PW91 gives ScFeRh (Imma) an average DOS within approximately ±0.2 eV of the Fermi level of 0.794 states/eV per atom, a spin polarisation in the vicinity of the Fermi level of -0.31 % and a maximum local spin moment of 2.376 μ_B.

hybrid DFT (HSE06) gives manganese gallium nitride (Mn$_3$GaN) (Pm$\bar{3}$m) a net magnetic moment μ of 1.84 μB per atom.

DFT-PBEsol gives SbAgSn2Bi2 (P-6m2) (remark: doubtful: it includes the strain energy of another functional's geometry) a formation energy from the elements of 0.13 eV/atom.

DFT (r2SCAN) predicts that Ag$_2$SnCl$_6$ (Fm$\bar{3}$m) has a theoretical band gap E$_g$ of 2.05 eV.

DFT-PBEsol gives NbP (P63/mmc) (started as wurtzite) a mass per unit volume of 5.453 g/cm3, an average nearest-neighbor distance of 2.430 Å, a length of lattice vector a of 4.208 Å, a lattice parameter c of 4.919 Å and a smallest separation between any niobium atom and another atom of 2.430 Å. Experimentally, NbP (tetragonal, I41md) has a density of 6.5 g/cm³ (298 K).

DFT-PBEsol predicts that CdHgZn$_2$S$_4$ (P3m1) (-1% biaxial strain in the (10-10) plane) has an energy relative to the unstrained structure of 1.434 meV atom⁻¹ and a direction-averaged in-plane stress σ$_{ip}$ (positive for tension) of -1.055 GPa.

DFT-PBEsol gives In$_5$GaSb$_6$ (Pm) (+1.2% uniaxial strain along [010]) (remark: doubtful) an energy relative to the unstrained structure of 0.783 meV atom⁻¹.

rVV10 predicts that Sr$_2$TiRuO$_6$ (P4/mmm) has an average DOS within approximately ±0.2 eV of the Fermi level of 0.353 states/eV per atom, a spin polarisation in the vicinity of the Fermi level of 21.88 % and a maximum local spin moment of 0.393 μ_B.

DFT-PBE predicts that PbSrHf$_2$O$_6$ (Pmm2) has a theoretical band gap E$_g$ of 3.42 eV.

DFT (LDA) predicts that La$_2$GaInO$_6$ (P4/mmm) has a cell volume per atom of 12.5 Å³ per atom.

vdW-DF-cx gives A-site-ordered spinel CuInCr$_4$S$_8$ a net magnetic moment μ of 0.85 μB per atom.

MACE-MPA-0 (machine-learned potential) predicts that TaSiCSn (P3m1) has a lowest zone-center optical phonon frequency (negative if imaginary) of -40.71 1/cm.

PBE+rVV10L predicts that strontium iron niobate (Sr$_2$FeNbO$_6$) (P4/mmm) has a net magnetic moment μ of 0.37 μB per atom.

PET-OMAD-S (machine-learned potential) predicts that Hf$_2$Si$_2$PBr (P4mm) (remark: without LO-TO splitting) has a highest Γ-point phonon frequency of 345 1/cm.

DFT-PBEsol predicts that Mg$_3$MnO$_4$ (Pm$\bar{3}$m) (+2% biaxial strain in the (001) plane) has an electron effective mass m* of 0.33 m_e.

LAK predicts that HfPtSi (F-43m) has a cell volume per atom of 18.9 Å³ per atom. Experiment gives HfPtSi (Pnma) a volume of 15.91 Å³/atom (diffraction).

CHGNet 0.3.0 (machine-learned potential) gives gallium(III) phosphide (GaP) (R$\bar{3}$m) a single-crystal elastic constant C44 of 12.78 GPa, a Hill-averaged Poisson ratio of 0.372, a Vickers hardness (empirical model) of 2.490 GPa, a polycrystalline longitudinal sound velocity of 4.504 km/s, a polycrystalline shear wave velocity of 2.035 km/s and a θ$_D$^el of 247.7 K. As measured, GaP (F-43m) has a Poisson's ratio of 0.31 (single crystal), a longitudinal speed of sound of 6.3 km/s and a transverse speed of sound of 3.75 km/s. As measured, GaP (sphalerite, F-43m) has a Vickers hardness of 9.22 GPa (50 g load, square pyramid). As measured, GaP (zincblende, F-43m) has a Debye temperature of 468 K.

DFT-PBE gives ScPb$_2$TaO$_6$ (Amm2) (remark: doubtful) an electron effective mass m* of 0.36 m_e.

WC predicts that Fe3GaN (Pm-3m) has an average DOS within approximately ±0.2 eV of the Fermi level of 1.066 states/eV per atom.

PET-MAD-S 1.6 (machine-learned potential) predicts that rhombohedral yttrium oxyfluoride (R$\bar{3}$m) (-1.2% biaxial strain in the (0001) plane) has a cell volume per atom of 13.0 Å³ per atom. Measurements on unstrained YOF (R-3m) find a volume of 13.10 Å³/atom (diffraction).

DFT (r2SCAN) predicts that B11 TiCu (at 6 GPa) has an average DOS within approximately ±0.2 eV of the Fermi level of 0.559 states/eV per atom and an average band velocity magnitude at E$_F$ of 4.094 10⁵ m/s.

DFT-PBEsol gives HfZr3C3N (R3m) (+1.6% biaxial strain in the (11-20) plane, other dimensions held) an average DOS within approximately ±0.2 eV of the Fermi level of 0.163 states/eV per atom, an energy relative to the unstrained structure of 11.38 meV atom⁻¹ and a direction-averaged in-plane stress σ$_{ip}$ (positive for tension) of 9.074 GPa.

DFT (r2SCAN) predicts that Hg$_2$GeSe$_4$ (I$\bar{4}$) (+1% biaxial strain in the (100) plane) has an energy relative to the unstrained structure of 0.573 meV atom⁻¹ and a direction-averaged in-plane stress σ$_{ip}$ (positive for tension) of 0.379 GPa.

DFT-PBE gives BST50 (BaSrTi$_2$O$_6$) (P4/mmm) (+1% uniaxial strain along [001], other dimensions held) an electron effective mass m* of 0.60 m_e.